Computed values

CoCu2Al4 (C2/m) | EAM (force field) (remark: doubtful: it relaxed to a cell whose proportions differ from the given one's by over 8%) | volume per atom 15 Å³/atom
C40 TaSi2 (P6_422) | DFT (PBEsol) | volume per atom 14 Å³/atom; vs measured: volume 14.47 Å³/atom (diffraction)
Sc3InO (Pm-3m), uniaxial strain ε = +1% along [111] | OFR2 | volume per atom 17 Å³/atom
C2H12B2N2 (P21/c) | PET-OMAD-S+D3(BJ) (machine-learned potential) | volume per atom 7 Å³/atom; vs measured: volume 7.55 Å³/atom (100 K, diffraction)
Ag2NiAu (P4/mmm), P = 1.5 GPa | DFT-LDA | volume per atom 14 Å³/atom
NbTe4 (P4/mcc), (100)-plane biaxial strain: -1.5% | r2SCAN meta-GGA | volume per atom 30 Å³/atom; vs measured: unstrained NbTe4 (P4/mcc): volume 27.67 Å³/atom (diffraction)
Heusler FeCo2Ge, (110)-plane biaxial strain: -3% | SOGGA | volume per atom 11 Å³/atom
AgTlO2 (R-3m), (11-20)-plane biaxial strain: +1.2% | SevenNet-l3i5 (machine-learned potential) | volume per atom 17 Å³/atom
Nb5Ru (P4/mmm), +1% biaxial strain in the (001) plane | r2SCAN meta-GGA | volume per atom 17 Å³/atom
PuRu2 (P6_3/mmc) | DFT (PBEsol) | volume per atom 17 Å³/atom; vs measured: PuRu2 (Fd-3m): volume 17.38 Å³/atom (diffraction)
Ir2InB (Cmcm), uniaxial strain ε = -1% along [010] | DFT (PBEsol) | volume per atom 14 Å³/atom
ZrTi4Ir (C2/m), (001)-plane biaxial strain: +2.25% | CHGNet 0.3.0 (machine-learned potential) | volume per atom 18 Å³/atom
beta-RbCuC2 | r2SCAN meta-GGA | volume per atom 25 Å³/atom; vs measured: volume 24.47 Å³/atom (diffraction)
CoB2O4 (C2/c), spins parallel | PBEsol+U | volume per atom 8 Å³/atom
BaAg2SnSe3Te (P1), (001)-plane biaxial strain: -2% | SevenNet-0 (machine-learned potential) | volume per atom 30 Å³/atom
ordered Hf0.5Zr0.5Ni2 (F-43m) | HSE06 hybrid DFT | volume per atom 14 Å³/atom
MgSnS3 (C2/c) | MACE-MPA-0 (machine-learned potential) | volume per atom 23 Å³/atom
Au4In3Sn2Sb (P3m1) | DFT (PBEsol) | volume per atom 23 Å³/atom
IrAg2CuAl4 (P3m1), (0001)-plane biaxial strain: +0.5% | PET-OMat-S (machine-learned potential) | volume per atom 16 Å³/atom
YNi2Ga (P6_3/mmc), (0001)-plane biaxial strain: -4.5% | BEEF-vdW | volume per atom 16 Å³/atom
Cu2Ag7 (P-31m) | HSE03 | volume per atom 17 Å³/atom
ordered NaBr0.5I0.5 (R-3m) | DFT (PBEsol) | volume per atom 29 Å³/atom
CTe2 (Pbcn), (001)-plane biaxial strain: -1.2% | r²SCAN+D3(BJ) | volume per atom 34 Å³/atom
Ta4As5 (I4/m) | SevenNet-l3i5 (machine-learned potential) | volume per atom 19 Å³/atom